Compound	Symmetry	Functional	Volume [Å³ per atom]	experiment
orthorhombic sodium bifluoride	Pnnm, No. 58	r2SCAN+D3(BJ)-ATM	11	NaHF2 (R-3m): volume = 11.98 Å³/atom (diffraction)